Calculated properties

Ag2CsKO4 (C2), ε_biax = -3% in the (001) plane; SCAN+rVV10; calculated Eg 1.53 eV
LaNOSr (R3m); PBEsol (remark: doubtful: it relaxed to a cell whose proportions differ from the given one's by over 8%); static dielectric constant ε0 42.6
Au2HfZn (Fm-3m); LDA; electronic DOS in a window of about ±0.2 eV centered on the Fermi energy 0.419 states/eV per atom; mean magnitude of the group velocity on the Fermi surface 7.223 10⁵ m/s
Ga5As4Sb (R3m); PBEsol; bulk modulus K 64 GPa
Al3SbTe2 (Immm); r²SCAN (remark: without LO-TO splitting); highest optical phonon frequency at Γ 220 cm-1
B2GaN2P (I-4m2); r²SCAN; aggregate shear-wave velocity VS 6.272 km/s; Debye characteristic temperature from elastic data 967.5 K
Ca2Zn4S2TeSe3 (C2); HSE06; calculated lowest direct bandgap 2.327 eV
Cd4MgS2Se3 (R3m); PBEsol; conduction-band effective mass 0.10 m₀
O8Sn3Zn2 (C2/m); r2SCAN+D3(BJ); ΔEf -1.73 eV/atom
Sc6BCSn2 (Fm-3m); LAK (remark: doubtful: it includes the strain energy of another functional's geometry); energy of mixing ΔE_mix (reference states: Sc3BSn and Sc3CSn, both in space group Pm-3m) -9.550 meV/atom
Ca2Pb3O8 (C2/m), at 15 GPa; r²SCAN; average volume per atom 13.6 A^3/atom
In2La (Imma); AM05 (remark: doubtful: the average over energy may be far from the value at the Fermi level itself, and can even change the other way); electronic DOS in a window of about ±0.4 eV centered on the Fermi energy 0.669 states/eV per atom
Al4GaN2P3 (I-4m2), ε_biax = -2.4% in the (001) plane; r²SCAN; lowest ω_opt(Γ) (< 0 if imaginary) 94.55 cm-1
NaLiCuPS4 (I-4); r²SCAN (remark: doubtful: the cell and its end members may not have kept one structure); energy of mixing ΔE_mix (reference states: Na2CuPS4 and Li2CuPS4, both in space group I-4) -13.81 meV/atom
Be4GaIr (F-43m); SevenNet-0+D3(BJ) (machine-learned potential); average volume per atom 9.4 A^3/atom
AlGaS4Sr (P4/nbm); PET-MAD-S 1.6 (machine-learned potential); average volume per atom 23.8 A^3/atom
LaO4W (Cmmm), fixed ScWO4 cell; PBEsol (remark: without LO-TO splitting); highest optical phonon frequency at Γ 1065 cm-1
r-BN (R3m), under an applied pressure of 4.5 GPa; LDA; calculated Eg 3.76 eV [observed: BN (3-layer polytype, R3m) at ambient pressure: optical gap 5.95 eV (8 K, micro-photoluminescence)]
LuGeTe (P4/nmm), on the lattice of ScGeTe; PBEsol; e-ph resistivity at 300 K (I ∥ ab) 18.65 μΩ-cm; c-axis electron-phonon resistivity at 300 K 56.43 μΩ-cm; electron-phonon interaction constant lambda 0.562; mean free path of electrons at 300 K 6.048 nm
As2BaGe2Rh4Sr (Amm2); PET-OMAD-S (machine-learned potential); aggregate shear-wave velocity VS 2.114 km/s; Debye characteristic temperature from elastic data 258.7 K
AsBO3Sr3 (P6_3/mmc); SevenNet-l3i5 (machine-learned potential) (remark: without LO-TO splitting); highest optical phonon frequency at Γ 1124 cm-1
Cu2HfSe4Zn (I-4); r2SCAN+SOC; average volume per atom 22.9 A^3/atom
La3O12Si2Y2 (C2/m); r²SCAN; Y–neighbour distance averaged over the 6 closest atoms 2.313 Å; La–neighbour distance averaged over the 6 closest atoms 2.430 Å
B2 AlFe; HSE06; electronic DOS in a window of about ±0.2 eV centered on the Fermi energy 0.789 states/eV per atom; spin polarisation near the Fermi level -82.33 %; largest local magnetic moment (spin contribution) 0.915 μ_B [observed: ordered moment 0 μB (for Fe)]